| Crystal | Space group | System | Method | Theoretical bandgap [eV] | observed |
|---|---|---|---|---|---|
| LaNiSi | I41md | -1% biaxial strain in the (001) plane | LDA | 0.00 | unstrained LaNiSi (I41md): band gap 0 eV (a metal, no gap) |
| Sr2HfSnO6 | P4/mbm | - | HSE06@PBE | 4.27 | - |